Calculated properties

Task: estimate the r2SCAN result for 3R-Ta2CS2 (space group R-3m).
Answer: calculated band gap E_g 0.00 eV

Task: estimate the HSE06 result for Sn3Ge2Br8 (space group R-3m).
Answer: calculated band gap E_g 0.42 eV

Q: What does HSE06 give for sulvanite copper niobium selenide?
A: The calculated band gap E_g is 2.16 eV.
In experiments on it, the optical gap is 2.17 eV (from a Tauc plot for direct transitions, at an unstated temperature, by diffuse reflectance, on a powder).

Q: What does HSE06 give for the sodium uranium oxide Na4UO5 (space group I4/m)?
A: The calculated band gap E_g is 4.09 eV.

Q: What does r2SCAN give for VW6BC2 (space group Cmc2_1)?
A: The calculated band gap E_g is 0.00 eV.

Q: What does HSE06+D3 give for aluminum oxyfluoride (space group Pmmn)?
A: The calculated band gap E_g is 7.81 eV.

Task: estimate the PBE result for Sr2CoO2Cl2 (space group I4/mmm).
Answer: calculated band gap E_g 0.00 eV

Q: What does r2SCAN give for sodium peroxide (space group P-62m)?
A: The calculated band gap E_g is 2.49 eV.

Q: What does HSE06 give for the cesium silver iron fluoride Cs2AgFeF6 (space group Fm-3m)?
A: The calculated band gap E_g is 4.12 eV.

Q: What does r2SCAN give for the uranium zirconium tantalum nitride UZrTa2N4 (space group P-3m1)?
A: The calculated band gap E_g is 0.00 eV.

Task: estimate the HSE06 result for the sodium lead oxide Na2Pb2O3 (space group I2_13).
Answer: calculated band gap E_g 1.73 eV

Q: What does HSE06 give for the cesium copper selenide CsCuSe3 (space group C2/c)?
A: The calculated band gap E_g is 1.07 eV.

Task: estimate the HSE06 result for ZrSeS (space group P-3m1).
Answer: calculated band gap E_g 0.90 eV
As measured, ZrSeS (P-3m1) has a band gap of 1.46 eV (single crystal, n-type, approximate).

Q: What does r2SCAN give for the titanium tungsten boride Ti6WB2 (space group Cmmm)?
A: The calculated band gap E_g is 0.00 eV.

Task: estimate the HSE06 result for the protactinium cadmium arsenide Pa2CdAs4 (space group I-42d).
Answer: calculated band gap E_g 0.68 eV

Q: What does HSE06 give for the silver gold bromide AgAuBr2 (space group P-42m)?
A: The calculated band gap E_g is 2.12 eV.

Q: What does r2SCAN+rVV10 give for the cobalt manganese sulfide CoMnS2 (space group P3m1)?
A: The calculated band gap E_g is 0.77 eV.

Q: What does r2SCAN give for KC8Br (space group Pmmm)?
A: The calculated band gap E_g is 0.00 eV.

Q: What does GW (G0W0@r2SCAN) give for the thallium copper vanadium oxide TlCu2VO4 (space group P-42_1c) (start: r²SCAN)?
A: The calculated band gap E_g is 2.86 eV.

Task: estimate the r2SCAN result for the vanadium cobalt boride VCoB5 (space group P-3m1).
Answer: calculated band gap E_g 0.00 eV

Task: estimate the DD-r2SCANH with spin-orbit coupling result for CsAsO3 (space group Cmc2_1).
Answer: calculated band gap E_g 7.86 eV

Task: estimate the r2SCAN result for the lithium titanium hydride Li2Ti6H7 (space group Fm-3m).
Answer: calculated band gap E_g 0.00 eV

Q: What does HSE06 give for ordered Rb1.5Na0.5I (space group P-3m1)?
A: The calculated band gap E_g is 0.00 eV.

Task: estimate the HSE06 result for phosphonitrilic chloride (space group P4_1).
Answer: calculated band gap E_g 5.93 eV